Crystal & Symmetry & System & Method & Remark & Result & experiment \\
\hline
MgZnS2 & P-4m2 & Sb substituting for Zn, 1 in 8 & DD-r²SCANH & - & computed occupied-unoccupied gap 1.907 eV; total magnetization of the cell 1 Bohr magnetons; largest single-site spin moment (m$_{max}$) 0.322 Bohr magnetons & - \\
PbMn$_{2}$O$_{6}$ & P$\bar{3}$1m, No. 162 & - & PBEsol & not the ground state & lowest ω$_{opt}$(Γ) (< 0 if imaginary) 116.1 1/cm & - \\
CuPS & Pnma & neutral S-on-P antisite, 24-atom cell, from the pure elements & PBEsol & - & defect formation energy 1.03 eV & - \\
Ca$_{4}$Ir & Pm$\bar{3}$m, No. 221 & Co replacing Ir (Co$_{\mathrm{Ir}}$), 1 in 8 & r²SCAN+rVV10 & - & D(E) averaged from about 0.4 eV below to about 0.4 eV above E$_{F}$ 0.630 states/eV per atom & - \\
TiNb$_{2}$Mo & F$\bar{4}$3m, No. 216 & - & r2SCAN & - & a 6.467 angstrom; calculated density 8.094 g cm⁻³; average nearest-neighbor distance 2.800 angstrom; minimum atomic pair distance r$_{min}$ 2.800 angstrom & - \\
RuRh$_{2}$Pt & I4/mmm, No. 139 & (1 0 0) surface plane, 7.6 Å film & r2SCAN & - & average nearest-neighbor distance 2.617 angstrom; vertical distance between the film's topmost and bottommost nuclei 5.753 angstrom; minimum atomic pair distance r$_{min}$ 2.584 angstrom & - \\
Si-I & - & (3 1 1) surface plane, 6.6 Å film, hydrogen-capped & HSE06 & - & ionization potential 5.68 eV & - \\
ordered Nb$_{2}$W$_{0.5}$Mo$_{0.5}$ & P2/m, No. 10 & - & r2SCAN & - & computed bandgap 0.00 eV & - \\
ZrAuGa & P6$_{3}$mc, No. 186 & - & PBEsol & without LO-TO splitting & highest-frequency Γ mode without LO–TO splitting 217 1/cm & - \\
CuBS$_{2}$ & P2$_{1}$, No. 4 & - & PBE0 & - & computed bandgap 2.77 eV & CuBS2 (I-42d): band gap 3.61 eV (powder, UV-Vis diffuse reflectance) \\
In$_{2}$Ga$_{5}$PAs$_{6}$ & R3m, No. 160 & neutral As self-interstitial (As$_{\mathrm{i}}$), 42-atom cell & MS-PBEl & doubtful & total magnetization of the cell 0.333 Bohr magnetons; largest single-site spin moment (m$_{max}$) 0.050 Bohr magnetons & - \\
Ir$_{3}$Co$_{2}$ & R$\bar{3}$m, No. 166 & (10$\bar{1}$1) surface plane, 6.9 Å film & PET-OMat-S (machine-learned potential) & - & surface energy σ 2.60 J/m2 & - \\
MgAl$_{4}$O$_{7}$ & C2/c, No. 15 & neutral Mg self-interstitial (Mg$_{\mathrm{i}}$), 48-atom cell & DSH & - & computed width of the largest electronic gap close to E$_{F}$ 4.790 eV; computed occupied-unoccupied gap 3.792 eV & - \\
MgSiO$_{3}$ ilmenite & - & Sb replacing Si (Sb$_{\mathrm{Si}}$), 1 in 8 & r²SCAN+D3(BJ)-ATM & - & energy of substitution 7.09 eV & - \\
orthorhombic BaGeO$_{3}$ & - & - & MS2 & doubtful: it includes the strain energy of another functional's geometry & heat of formation -2.40 eV per atom & - \\
HfPd$_{5}$In$_{4}$ & P4/mmm, No. 123 & (1 0 1) surface plane, 9.7 Å film & r2SCAN & - & computed bandgap 0.00 eV & - \\
Ga$_{2}$S$_{2}$Te & R$\bar{3}$m, No. 166 & two-dimensional structure, 1 layer & rVV10 & - & work function φ 5.44 eV & - \\
Ta5Mo4 & I4/mmm & (100) surface, 19.3 Å film & PBEsol & - & work function φ 4.13 eV & - \\
HfZrTiPtAu$_{2}$Al$_{3}$ & Pm, No. 6 & - & r2SCAN & - & volume 17.5 Å³ per atom & - \\
K2Ag2GeSe4 & Fddd & (001) surface, 10.7 Å film & rSCAN & - & CBM depth below vacuum 3.15 eV & - \\
HfTaTi$_{2}$Se$_{8}$ & Cm, No. 8 & neutral Se self-interstitial (Se$_{\mathrm{i}}$), 36-atom cell & r²SCAN+D3(BJ) & - & D(E) averaged from about 0.4 eV below to about 0.4 eV above E$_{F}$ 0.365 states/eV per atom & - \\
beta-BiF$_{3}$ & - & (1 0 0) surface plane, 9.8 Å film & HSE06 & - & computed bandgap 5.97 eV & - \\
InGaSSe & Cm, No. 8 & - & r²SCAN+D3(BJ) & - & effective mass of electrons 0.27 m₀ & - \\
Sc2Zn3Al & P63/mmc & - & rev-vdW-DF2 & doubtful: it includes the strain energy of another functional's geometry & heat of formation -0.40 eV per atom & - \\